rhombohedral ordered Ga₀.₇₅Al₀.₂₅Sb (#160)
functional: PBEsol
Voigt–Reuss–Hill shear modulus: 30.64 GPa
VRH-averaged elastic modulus E: 76.94 GPa
C11: 98.50 GPa
C12: 32.22 GPa
C13: 26.54 GPa

rhombohedral ordered CuIn₀.₅Ga₀.₅O₂ (#166)
functional: PBEsol
lowest optical-branch frequency at the BZ center (negative for an imaginary mode): 41.26 cm^-1

tetragonal InBN₂ (#115)
functional: PBE
V/N: 10.1 Å3/atom

rhombohedral ordered GeS₀.₅Te₀.₅ (#160), +0.5% biaxial strain in the (0001) plane
functional: GLLB-SC
remark: doubtful
directionally averaged hole effective mass (harmonic mean): 0.154 m0

AlBN2 (Pm), +1.8% shear strain between [010] and [100]
functional: rev-vdW-DF2
Voigt–Reuss–Hill shear modulus: 77.62 GPa
VRH-averaged elastic modulus E: 195.9 GPa
ΔE vs. the undeformed cell: 0.288 meV/atom
shear stress τ: 0.535 GPa
νH: 0.262

ZrPtGe (F-43m)
functional: GW (G0W0 from PBE)
calculated VBM–CBM gap: 1.52 eV

cubic ScN (#225), on the lattice of TiN
functional: PBEsol
electronic density of states near the Fermi level (within about 0.2 eV): 0.048 states/eV per atom

zinc blende GaAs (#216)
functional: PET-OMat-S+D3(BJ) (machine-learned potential)
V/N: 23.0 Å3/atom
lab value: volume 22.59 Å³/atom (diffraction)

TiNb3C4 (Pm-3m)
functional: PBEsol
formation energy per atom: -0.73 eV per atom

tetragonal Sc₂GaN₃ (#139)
functional: PBE0
calculated VBM–CBM gap: 2.26 eV

CdZn2O3 (I4/mmm)
functional: SevenNet-l3i5 (machine-learned potential)
V/N: 11.5 Å3/atom

NbZr2CN2 (P3m1)
functional: PET-OMAD-S (machine-learned potential)
lowest optical-branch frequency at the BZ center (negative for an imaginary mode): 137.1 cm^-1